First-principles data

Formula	Symmetry	Method	Remark	Result	experimental value
La₃Y₄Th₄	I4/mmm, tetragonal	r2SCAN	-	density 7.61 g/cm3; atomization energy per atom 4.67 eV per atom	-
LiCuO2	C2/m	r²SCANh	-	theoretical direct band gap 2.26 eV; density 4.63 g/cm3; decomposition energy (negative if stable) 29 meV atom⁻¹	-
ordered BeBr₀.₅Cl₁.₅	C2, monoclinic	HSE06	-	theoretical direct band gap 7.48 eV; density 2.46 g/cm3; decomposition energy (negative if stable) 31 meV atom⁻¹	-
EuSO₄	I4̄2m, tetragonal	r²SCANh	-	r2SCANh band gap 2.74 eV; Eg,dir − Eg (r2SCANh) 0.06 eV	-
Cl₂O₄	P2₁/m, monoclinic	HSE06	-	theoretical direct band gap 4.71 eV	-
Na₃AuO₃	P4₂/mnm, tetragonal	DD-r²SCANH with spin-orbit coupling	-	DD-r2SCANH minimum direct gap minus fundamental gap 0.09 eV	-
GaAlAs2	P-4m2	r2SCAN	-	average volume per atom 22.8 Å3/atom	-
Mg5B14	P6/mmm	PBE	-	bulk elastic modulus 162 GPa	-
LaCo2Pt3	Pmma	r2SCAN	-	density 13.34 g/cm3; decomposition energy (negative if stable) 97 meV atom⁻¹; atomization energy per atom 5.66 eV per atom; DOS at EF 0.53 per eV per atom	-
VOBr	R3̄, rhombohedral	PBE	-	average volume per atom 19.8 Å3/atom	VOBr (Pmmn): volume = 17.92 Å³/atom (diffraction)
Tb₃TiBi₅	Imm2, orthorhombic	r²SCAN+rVV10	4f moments left out; the magnetic order is undecided	largest site-resolved magnetic moment 1.21 μB; saturation magnetisation μ_0M_s 0.07 T; abs((N_↑ − N_↓)/(N_↑ + N_↓)) at EF 46 %; E(lowest non-FM order) − E(FM) 1 meV per magnetic atom	-
LiLuCd₂	Fm3̄m, cubic	r2SCAN	-	net magnetization 0.00 μ_B/atom	-
Ag₂O₃	Fdd2, orthorhombic	PBE	-	net magnetization 0.00 μ_B/atom	-
GdScBe₂Si₂	P3̄m1, trigonal	r2SCAN	-	modulus of rigidity (G) 84.5 GPa; Young's modulus 198 GPa	-
Cs₂FeCl₅	P4/mmm, tetragonal	r²SCAN+U+rVV10	-	density 3.20 g/cm3	-
TbMnSi2	Cmcm	PBE	-	density 6.63 g/cm3; decomposition energy (negative if stable) 7 meV atom⁻¹; DOS at EF 0.30 per eV per atom	-